Simulation summary

zincblende AlSb, under uniaxial strain of +1.5% in the [110] direction / GLLB-SC / computed smallest direct gap 2.530 eV; vs experiment: AlSb (F-43m): smallest direct gap 2.22 eV (single crystal, 300 K, p-type, electroreflectance)
B1 CaTe, (111)-plane biaxial strain: -3%, cell clamped out of plane / PET-OMAD-S (machine-learned potential) / energy relative to the unstrained cell 16.75 meV/atom / mean in-plane stress, positive in tension -3.012 GPa
vacancy-ordered double perovskite Cs2SnCl6 [Fm-3m, #225], under biaxial strain of +1% in the (001) plane / r²SCAN / density 3.433 g/cm³ / mean distance to the nearest neighbour 2.732 Å / shortest distance from Cs to its first shell of neighbours 3.703 Å / longest distance from Cs to its first shell of neighbours 3.737 Å / strain normal to the (001) plane -0.939 %
α′-Ag3In, (001)-plane biaxial strain: -1.5%, cell clamped out of plane / r²SCAN / lowest optical phonon at the zone centre (negative if imaginary) 95.92 cm⁻¹
wurtzite ZnO [P63mc, #186], P = 2 GPa / PET-MAD-S 1.6 (machine-learned potential) / volume 11.6 Å³ per atom; vs experiment: ZnO (P63mc) at ambient pressure: volume 11.90 Å³/atom (293 K, diffraction)
zincblende CdS [F-43m, #216], under biaxial strain of -2.25% in the (111) plane / PBE / volume 25.2 Å³ per atom; vs experiment: unstrained CdS (F-43m): volume 24.81 Å³/atom (diffraction)
alpha-NaCoO2, (0001)-plane biaxial strain: +1%, cell clamped out of plane / LDA (VWN) / computed band gap 0.71 eV
Mg4TlAg3 [Im-3m, #229] / RPBE / volume 20.8 Å³ per atom
LuIn3 [Pm-3m, #221] / PET-OMAD-S (machine-learned potential) / shear modulus (Hill average) 19.61 GPa / Young's modulus (Hill average) 53.29 GPa / elastic constant C11 80.60 GPa / elastic constant C12 53.88 GPa / elastic constant C44 25.37 GPa / Poisson's ratio (Hill average) 0.358
HfZrC2 [R-3m] / r²SCAN / volume 12.8 Å³ per atom
Li2O [Fm-3m], at 8 GPa / GW (G₀W₀@PBE) / computed band gap 7.65 eV; vs experiment: Li2O (Fm-3m) at ambient pressure: band gap 8.0 eV
LiPd2Sn [Fm-3m] / LDA (remark: without LO-TO splitting) / highest zone-center phonon 366 cm⁻¹
CdZnS2 [P-4m2] / PBEsol / elastic Debye temperature 275.0 K
fcc Ca [Fm-3m], -4.5% biaxial strain in the (001) plane, other dimensions held / PBEsol / resistivity times mean free path, ρλ (in the basal plane) 12.89 10⁻¹⁶ Ω m² / resistivity times mean free path, ρλ (along c) 13.84 10⁻¹⁶ Ω m² / energy relative to the unstrained cell 21.29 meV/atom / mean in-plane stress, positive in tension -2.030 GPa
Cu [Fm-3m], +3% uniaxial strain along [111] / PBEsol / resistivity from phonons at 300 K (in the basal plane) 1.711 μΩ cm / resistivity from phonons at 300 K (along c) 1.839 μΩ cm / electron-phonon coupling constant λ 0.123 / electrons' mean free path at 300 K 38.79 nm; vs experiment: unstrained Cu (Fm-3m): electron–phonon coupling constant 0.08 (femtosecond pump-probe reflectivity); unstrained Cu (fcc, Fm-3m): resistivity 1.7 μΩ cm (293 K)
WRuRhAl [P4mm, #99] / PET-OMat-S (machine-learned potential) / lowest optical phonon at the zone centre (negative if imaginary) 126.2 cm⁻¹
CoSn [Pm-3m], on the lattice of CoGa / LDA / magnetic moment 0.00 μB per atom
RuAgCu2 [P3m1] / r²SCAN / resistivity times mean free path, ρλ (in the basal plane) 5.988 10⁻¹⁶ Ω m² / resistivity times mean free path, ρλ (along c) 13.55 10⁻¹⁶ Ω m²
ScInAlN3 [P3m1, #156] / PBE (remark: without LO-TO splitting) / highest zone-center phonon 648 cm⁻¹
NbMo [Pm-3m, #221], 1/1 SL / PBEsol / formation energy -0.13 eV per atom
zinc-blende BeSe [F-43m], -0.75% uniaxial strain along [111] / r²SCAN / energy relative to the unstrained cell 0.529 meV/atom / uniaxial stress, positive in tension -1.242 GPa
GaAlP2 [P3m1, #156], under uniaxial strain of +1% in the [0001] direction / PBEsol / mean transverse strain -0.187 %
KTaO3 [Pm-3m, #221] / PBEsol / electron effective mass 0.38 electron masses; vs experiment: electron mass 0.8 m_e (perovskite, density-of-states, Seebeck coefficient)
rocksalt KH / PBEsol / shear modulus (Hill average) 11.39 GPa / Young's modulus (Hill average) 27.38 GPa / elastic constant C11 33.67 GPa / elastic constant C12 6.16 GPa / elastic constant C44 10.04 GPa